PBE0 run on ordered Ba₀.₅Ca₀.₅O₂ (P1̄), non-spin-polarized finished: volume = 14.8 Å³/atom
DFT-r2SCAN run on Sn₂O (tin oxide) (Ibam) finished: volume = 20.3 Å³/atom
DFT-r2SCAN run on BaHfN₂ (barium hafnium nitride) (P4/nmm) finished: volume = 17.9 Å³/atom
DFT-r2SCAN run on La₄GeN₃ (P2₁/m) finished: volume = 21.2 Å³/atom
HSEsol run on Ag₁₆In₁₆TeSe₁₆S₁₅ (P2) finished: volume = 25.7 Å³/atom
r2SCAN+rVV10 run on TlSbO3 (Fd-3m) finished: volume = 14.8 Å³/atom; vs measured: TlSbO3 (P6322): volume = 17.40 Å³/atom (diffraction)
DFT-r2SCAN run on Sc₂Zr₂Tl₄C₃ (scandium zirconium thallium carbide) (P3̄m1) finished: volume = 19.5 Å³/atom
DFT-r2SCAN run on intermetallic CaIrIn₄ (Pmma) finished: volume = 23.2 Å³/atom
HSEsol run on BeIn15As15Se (Cm) finished: volume = 27.1 Å³/atom
DFT-HSE06 run on TlZn₂IrSe₄ (thallium zinc iridium selenide) (P3̄m1) finished: volume = 23.1 Å³/atom
r2SCAN+rVV10 run on MgFeRu3Os2Al2Si7 (P-1) finished: volume = 13.7 Å³/atom
DFT-r2SCAN run on CuNbO3 (C2/m) finished: volume = 13.8 Å³/atom; vs measured: volume = 13.54 Å³/atom (diffraction)
DFT-r2SCAN run on Sr₂Nb₅O₉ (strontium niobium oxide) (P4/mmm) finished: volume = 13.0 Å³/atom; vs measured: volume = 12.90 Å³/atom (293 K, diffraction)
HSE06+D3 run on Si₂H₂S₃ (Pnma) finished: volume = 19.2 Å³/atom
DFT-r2SCAN run on Rb₂NaGdH₆ (rubidium sodium gadolinium hydride) (Fm3̄m) finished: volume = 18.8 Å³/atom
r2SCAN+rVV10 run on Ba₅W₄O₁₅ (barium tungsten oxide) (P3̄m1) finished: volume = 13.6 Å³/atom